WC run on SnGeO4 (Cmmm, no. 65), +3% [001] uniaxial strain, lateral dimensions fixed finished: calculated VBM–CBM gap = 0.52 eV
DFT (PBEsol) run on manganese sulfide (MnS) (R-3m, no. 166), -1.5% equibiaxial strain in (10-10) finished: a-axis length = 3.591 Å, c = 8.522 Å, crystal density = 4.616 g/cm3, ⟨dNN⟩ = 2.495 Å, distance from sulfur to the closest atom in its first coordination shell = 2.495 Å, longest S bond length in the first coordination shell = 2.516 Å [observed: unstrained MnS (Fm-3m): density 4.05 g/cm³ (298 K)]
PBE+D3(BJ) run on PbSrGe2O6 (P4/mmm, no. 123) (remark: doubtful) finished: D(E) averaged from about 0.2 eV below to about 0.2 eV above EF = 0.039 states/eV per atom
rev-vdW-DF2 run on Pb3SnI8 (P3m1, no. 156) finished: a-axis length = 4.547 Å, c = 28.13 Å, crystal density = 5.788 g/cm3, ⟨dNN⟩ = 3.238 Å
DFT (PBEsol) run on β-silicon nitride finished: average volume per atom = 10.5 Å^3/atom [observed: volume 10.39 Å³/atom (200 K, diffraction)]
WC run on copper cobalt tin sulfide (Cu2CoSnS4) (Fmm2, no. 42) finished: E_f = -0.32 eV atom⁻¹
DFT (PBE) run on potassium niobate (KNbO3) (Pm-3m, no. 221) finished: energy per atom referenced to the P4mm structure = 11.50 meV per atom
DFT (PBE) run on BaSrZrPbO6 (Pmmm, no. 47), lattice fixed to that of BaSrZrTiO6 finished: calculated smallest direct gap = 2.769 eV